Calculated properties

crystal, symmetry, system, functional, remark, result, experimental value
Rb2CdSnTe4 (100), I-42m, 4.4 Å slab, HSE06, -, surface energy 0.2 J m-2, -
Cd2ZnSe3 (10-10), P31m, 18.8 Å slab, HSE06, -, electron affinity (EA) 4.2 eV, -
Hf5SnSb2 (101), I4/mcm, 12.5 Å slab, vdW-DF-C09, -, work function 3.7 eV, -
beta′-Mg9Si5, -, "Sb(Si) (site 1 of 3), 1/10 substitution", WC, -, density of states within about 0.4 eV of the Fermi energy 0.174 states/eV per atom, -
TaMoS2Se2, P2/m, "2D slab, layer count 1", LDA, doubtful, work function 6.1 eV, -
Hf2FeCu, Fm-3m, -, PET-OMat-S (machine-learned potential), -, V/N 16 Å³ per atom, -
Sc4GeTe3, Cmmm, "Br(Te) (site 2 of 2), 1/12 substitution", PET-MAD-S 1.6 (machine-learned potential), -, substitution energy E_sub 0.4 eV, -
Y2Ge5 (100), Pmmn, 9.7 Å slab, vdW-DF-cx, -, work function 3.8 eV, -
Cs2Ge3Te5, C2/m, -, PET-OMat-S+D3(BJ) (machine-learned potential), -, bulk modulus 19 GPa, -
La2Ni3Pd3Au, Cm, -, r2SCAN, -, V/N 17 Å³ per atom, -
In2Al4PSb5, P1, "neutral In(Al) (site 4 of 4), 24-atom simulation cell", HSE06, -, computed widest DOS gap near the Fermi level E_F 1.067 eV; computed HOMO-LUMO gap 1.067 eV, -
C49 TiSi2, Cmcm, "neutral Ti vacancy, 30-atom cell, Ti-rich", LDA, doubtful: it includes the strain energy of another functional's geometry, defect formation enthalpy ΔH_f 3.2 eV, -
Pd2NiSb6 (10-10), P-31m, 17.2 Å slab, HSE06, -, computed energy band gap 0.0 eV, -
Cs2HfCl4Br2, C2/m, "(100) surface, 6.4 Å film", HISS+SOC, -, computed energy band gap 5.5 eV, -
Zr3AlC2 MAX phase, P63/mmc, "Cr(Al), 1/6 substitution", PBEsol, -, density of states within about 0.4 eV of the Fermi energy 0.400 states/eV per atom; spin polarization near the Fermi level -2.38 %; cell spin magnetic moment 3.761 μB; largest single-site spin moment (m_max) 3.576 μB, -
SrMn2F6 (010), C2/m, 4.1 Å slab, HSE06, not the ground state, mean nearest-neighbour distance 2.061 angstrom; distance between the top and bottom atomic planes of the slab 3.010 angstrom; closest atom–atom distance 1.965 angstrom, -
MgNi6Ge6 (10-11), P6/mmm, 3.8 Å slab, HSE06, -, computed energy band gap 0.0 eV, -
breyite (CaSiO3), P-1, -, PBEsol, -, computed widest DOS gap near the Fermi level E_F 4.837 eV; computed HOMO-LUMO gap 4.837 eV, -
SnZn3S4, P-43m, -, N12, -, hole conductivity effective mass (directional harmonic mean) 0.876 m0, -
Rb2SrSn2Se4, C2/m, -, HSEsol, -, computed widest DOS gap near the Fermi level E_F 1.135 eV; computed HOMO-LUMO gap 1.135 eV, -
HfAuIn, I4/mmm, "neutral In(Hf), 30-atom supercell, referenced to the pure elements", PBEsol, -, defect formation enthalpy ΔH_f 0.9 eV, -
ZnO2, Pa-3, "Ir(Zn), 1/8 substitution", HSE06, -, computed widest DOS gap near the Fermi level E_F 1.968 eV; computed HOMO-LUMO gap 0.000 eV; cell spin magnetic moment 1 μB; largest single-site spin moment (m_max) 0.083 μB, "ZnO2 (Pa-3): band gap 4.6 eV (nanostructure, optical absorption)"
Nb2Co3Zn2, R-3m, -, PBEsol, -, ΔH_f -0.1 eV/atom, -
Ta5Ni8 (10-11), R-3m, 8.1 Å slab, vdW-DF3-opt2, -, density of states within about 0.2 eV of the Fermi energy 1.080 states/eV per atom, -
Zr3IrRhAuZn3, P3, "Al substituting for Zn, 1 in 9", r²SCAN+SOC, -, density of states within about 0.4 eV of the Fermi energy 0.564 states/eV per atom, -
pyrite-type GeN2, -, "Au(Ge), 1/8 substitution", r2SCAN, -, cell spin magnetic moment 0.999 μB; largest single-site spin moment (m_max) 0.366 μB, -
UPdAu4, F-43m, -, PBEsol, -, density of states within about 0.4 eV of the Fermi energy 2.643 states/eV per atom, -
CsKTi2O12I2, C2, -, LDA, doubtful, hole conductivity effective mass (directional harmonic mean) 3.863 m0, -
In5Sb2PS3, Pmm2, -, TM, doubtful: it includes the strain energy of another functional's geometry, ΔH_f -0.2 eV/atom, -
Sc4Pt2CuZn, R-3m, "(11-20) surface, 4.6 Å film", HSE06, -, computed energy band gap 0.0 eV, -
TiVInC (11-20), P63mc, 6.1 Å slab, PBEsol, -, work function 3.7 eV, -
Cs2Pt2NiSe4 (110), Fmmm, 5.7 Å slab, HSE12s, -, VBM depth below vacuum 3.9 eV, -